formula  symmetry  case  theory  remark  result  experiment
NbHfSi2O8  #3  uniaxial strain ∥ [100]: -1.2%  DFT (PBEsol)  doubtful: the average over energy may be far from the value at the Fermi level itself, and can even change the other way  mean density of states in a window of roughly ±0.4 eV centred on EF 0.308 states/eV per atom  -
CoLa2O4  #139  (001) in-plane biaxial strain of -2.4%  SevenNet-l3i5 (machine-learned potential)  -  strain energy Es 7.791 meV per atom; mean biaxial stress (tension positive) -3.451 GPa  -
Sn2InAu  #99  +1.5% biaxial (001) strain at constant perpendicular cell length  DFT (PBEsol)  -  mean biaxial stress (tension positive) 1.988 GPa  -
ordered Sn0.5Ge0.125Si0.375  #25  (010) in-plane biaxial strain of +1.2%  PET-OMat-S (machine-learned potential)  -  cell volume per atom 29 Å³/atom  -
ordered Ga0.25Al0.75P0.25Sb0.75  #8  -  DFT (PBEsol)  -  enthalpy of formation -0.2 eV per atom  -
hexagonal LaCl3  P63/m  -  HSE03  -  calculated min. direct gap 5.561 eV  band gap 7.0 eV
LaTe  P63/mmc  -  DFT (PBE)  -  mass density 6.358 g/cm3; average nearest-neighbor distance 3.274 Å; a 4.455 Å; c 8.101 Å; mean bond length between the La site and its 6 nearest neighbours 3.274 Å  LaTe (cubic, Fm-3m): density 6.68 g/cm³ (theoretical density)
BC8 silicon  -  (001) in-plane biaxial strain of +2%  DFT (PBE)  -  calculated band gap Eg 0.0 eV  unstrained Si (Ia-3): band gap 0.03 eV (far-infrared transmission)
TiReS4  -  sheet, -0.75% biaxial strain in its plane  DFT (PBE)  -  work function 5.8 eV  -
TaBiCa2O6  #87  -  DFT (r2SCAN)  -  calculated band gap Eg 2.8 eV  -
WTa6  Fmmm  -  EAM (force field)  without LO-TO splitting  highest-frequency Γ mode without LO–TO splitting 185 1/cm  -
ordered Zr0.5Ti0.5Si0.75Ge0.25  #6  (100) in-plane biaxial strain of +1.2%  PW91  -  mean density of states in a window of roughly ±0.2 eV centred on EF 0.379 states/eV per atom  -
ZnCd2SeTe2  #156  (10-10) in-plane biaxial strain of +1.6%  PET-OMAD-S (machine-learned potential)  -  strain energy Es 3.379 meV per atom; mean biaxial stress (tension positive) 1.111 GPa  -
zinc-blende aluminum phosphide  #216  (001) in-plane biaxial strain of +1.5%  DFT (PBE)  -  strain energy Es 3.615 meV per atom; mean biaxial stress (tension positive) 1.823 GPa  -
MgSiN2 (magnesium silicon nitride)  #187  -  PW91  -  mean density of states in a window of roughly ±0.2 eV centred on EF 0.638 states/eV per atom; average electron speed at the Fermi level 2.064 10⁵ m/s  -
RuRb2F6  #164  -  vdW-DF-C09  -  magnetic moment per atom 0.2 μB per atom  -
ordered PbZr0.5Ti0.5O3  #99  -  DFT (PBE)  without LO-TO splitting  highest-frequency Γ mode without LO–TO splitting 741 1/cm  -
Cu2BiPS2  #139  -  DFT (PBE)  doubtful: it includes the strain energy of another functional's geometry  enthalpy of formation 0.1 eV per atom  -
K3Cl2I  P-6m2  at 4 GPa  WC  -  effective mass of electrons 0.44 m0  -
SC16 gallium arsenide  #205  (111) in-plane biaxial strain of -3%  Tersoff (force field)  -  cell volume per atom 20 Å³/atom  unstrained GaAs (F-43m): volume 22.59 Å³/atom (diffraction)
ordered SnS0.875Se0.125  #42  -  rev-vdW-DF2  -  mass density 5.297 g/cm3; average nearest-neighbor distance 2.619 Å; a 8.241 Å; unit cell dimension b 8.260 Å; c 23.08 Å; mean bond length between the Sn site and its 5 nearest neighbours 2.868 Å  -
ordered Sn0.25Ge0.75Se  #6  uniaxial strain ∥ [010]: -0.75%  DFT-LDA  -  strain energy Es 0.283 meV per atom; uniaxial stress (+ tensile, − compressive) -0.500 GPa  -
CdHgS2  P3m1  +2.4% biaxial strain in the (10-10) plane  DFT (PBE)  doubtful: the gap is so narrow that the bands may be crossed or inverted  calculated min. direct gap 0.135 eV  -
AlRuLa2O6  #123  -  PET-OMat-S (machine-learned potential)  -  cell volume per atom 12 Å³/atom  -